Computed values

Compound, Space group, Theory, Remark, ΔEf [eV per atom], experiment
ordered Zr0.75Hf0.25O2, "Amm2, #38", LDA, doubtful: it includes the strain energy of another functional's geometry, -3.9, -
Mn3FePt12, "P4/mmm, #123", LDA, -, -0.2, -
Ti2Ge2SeS, P4mm, PBEsol, doubtful: it includes the strain energy of another functional's geometry, -0.9, -
InGaSSe, "P-6m2, #187", optB88-vdW, doubtful: it includes the strain energy of another functional's geometry, -0.6, -
ordered Ga0.5Al0.5N, "Pmn2_1, #31", LDA, -, -1.3, -
Ca2MnZn2Ga9, "C222, #21", PBE, -, -0.2, -
SnCO4, "P321, #150", MACE-MPA-0 (machine-learned potential), -, -0.9, -
manganese dioxide (MnO2), "Fm-3m, #225", PBEsol, -, -1.4, "MnO2 (pyrolusite, P42/mnm): formation enthalpy = -520 kJ/mol, or -1.796 eV/atom (298 K)"
Ag2Cu3NiSn2, "R3m, #160", PBE, -, 0.1, -
Ni2PAsSe6, "Cm, #8", LDA, doubtful: it includes the strain energy of another functional's geometry, -0.1, -
β-tungsten monoboride, "Cmcm, #63", optB86b-vdW, doubtful: it includes the strain energy of another functional's geometry, -0.4, "WB (I41/amd): formation enthalpy = -17 kcal/mol, or -0.369 eV/atom (298 K)"
SrAu5, P6/mmm, MACE-MPA-0 (machine-learned potential), -, -0.5, -
In2AlSbAs2, "Cm, #8", PET-OMAD-S (machine-learned potential), -, -0.2, -
AuSbTe2, "P3m1, #156", SevenNet-0 (machine-learned potential), -, -0.1, -
CoPt2Si6, "Immm, #71", PBE, -, -0.4, -
Mo3RuCN3, P3m1, PBE, doubtful: it includes the strain energy of another functional's geometry, -0.1, -
Pb2HfTiO6, Fm-3m, r2SCAN, -, -2.7, -
SbVAs2F2, "P-6m2, #187", PET-MAD-S 1.6 (machine-learned potential), doubtful: it includes the strain energy of another functional's geometry, -0.7, -
Ga5InAs6, "Pmm2, #25", PBEsol, -, -0.3, -
L12 Fe3Al, Pm-3m, SevenNet-l3i5 (machine-learned potential), -, -0.3, "Fe3Al (Fm-3m): formation enthalpy = -78 kJ/mol, or -0.202 eV/atom (assessed experimental data)"
BaRuBi2, "I4/mmm, #139", LDA, doubtful: it includes the strain energy of another functional's geometry, -0.3, -
ilmenite TiFeO3, R-3, PBE+U, -, -2.7, "formation enthalpy = -1231.3 kJ/mol (ilmenite, 298 K)"
La3RuAl2O9, "P4/mmm, #123", PBE, -, -2.9, -
NbSi2C2Sn, "P3m1, #156", PBEsol, -, 0.4, -